Computed values

Compound, Space group, Theory, Result, measured
GdAl2Si2, No. 164, PBE, volume 20 Å³/atom, volume 20.26 Å³/atom (diffraction)
Ba2MgZn3Bi4, No. 21, r²SCAN+rVV10, density 7.48 g/cm³; cohesive energy 2.68 eV/atom; states at Fermi level 0.042 per eV per atom, -
NiFe3F8, No. 164, r²SCAN+U, density 4.45 g/cm³; energy above competing phases 80 meV/atom, -
CuCoP2S6, No. 163, HSE06, calculated least direct gap 1.44 eV, -
LaHBr, R-3m, r²SCAN+rVV10, volume 24 Å³/atom, -
YZnSi, No. 109, r²SCAN, formation energy -0.7 eV/atom, -
AgZnSi3As5, No. 1, r²SCAN, volume 22 Å³/atom, -
K4HfSe4, No. 121, HSE06, volume 49 Å³/atom, -
ErScNi4, No. 216, PBE, formation energy -0.5 eV/atom, -
Ca2Ni3Zn14, R-3m, r²SCAN, magnetic moment 0.0 μB/atom, -
CsCl-type LuCd, Pm-3m, r²SCAN, shear modulus 33.9 GPa; Young's modulus 87 GPa, -
Ba8Mn13Pd3O40, P-1, r²SCAN+U, energy above competing phases 19 meV/atom, -
LiRhIn2, No. 225, r²SCAN, bulk modulus 104 GPa, -
Be4ZrN4, P2/m, r²SCAN, density 3.84 g/cm³; cohesive energy 5.66 eV/atom, -
TiTcO4, P21/c, r²SCAN+U, volume 11 Å³/atom, -
Heusler YAu2In, No. 225, r²SCAN, bulk modulus 101 GPa, -
Sc2MnFeC2, No. 111, r²SCAN, volume 14 Å³/atom, -
Ta2Ni3P, No. 194, r²SCAN, largest atomic moment 0.56 μB; magnetisation 0.41 T; size of the spin polarisation at Fermi level 17 %; lead of parallel spins over the best other order 25 meV per magnetic atom, -
YIr, No. 225, r²SCAN, density 10.34 g/cm³; cohesive energy 6.06 eV/atom; states at Fermi level 0.07 per eV per atom, -
potassium tetrahydroaluminate, No. 125, HSE06, magnetic moment 0.0 μB/atom, -
CdMnS2, R3m, r²SCAN, volume 23 Å³/atom, -
lithium calcium orthosilicate, No. 121, PBEsol, calculated least direct gap 5.85 eV, -
Mo3Re, Pm-3n, r²SCAN, density 12.66 g/cm³; energy above competing phases 14 meV/atom; cohesive energy 6.10 eV/atom; states at Fermi level 0.74 per eV per atom, -
Li2EuGeSe4, I-42m, "r²SCAN+U, with Eu²⁺ and U = 5 eV", band gap with the 4f electrons by r2SCAN+U 1.54 eV, -